| compound | space group | case | method | result | measured |
|---|---|---|---|---|---|
| Ta | Im-3m | +3% biaxial strain in the (001) plane | GGA-PBEsol | electronic density of states near the Fermi level (within about 0.2 eV) 1.394 states/eV per atom; mean Fermi speed 5.586 10⁵ m/s; unscreened plasma energy averaged over polarisation directions 8.732 eV; basal-plane Drude plasma energy ħω_p 8.431 eV; c-axis unscreened plasma energy 9.303 eV; direction-averaged ρλ 4.268 10⁻¹⁶ Ω m² | unstrained Ta (Im-3m): plasma energy = 7.2 eV (295 K, Drude fit), plasma energy = 6.2 eV |
| InBN2 | No. 115 | -2% biaxial strain in the (001) plane | GGA-PBEsol | atomic volume 9.7 Å^3/atom | - |
| LiCa | No. 123 | - | GGA-PBE | atomic volume 31.3 Å^3/atom | - |
| WSiC2 | No. 156 | on the lattice of WAlC2 | WC | calculated VBM–CBM gap 0.00 eV | - |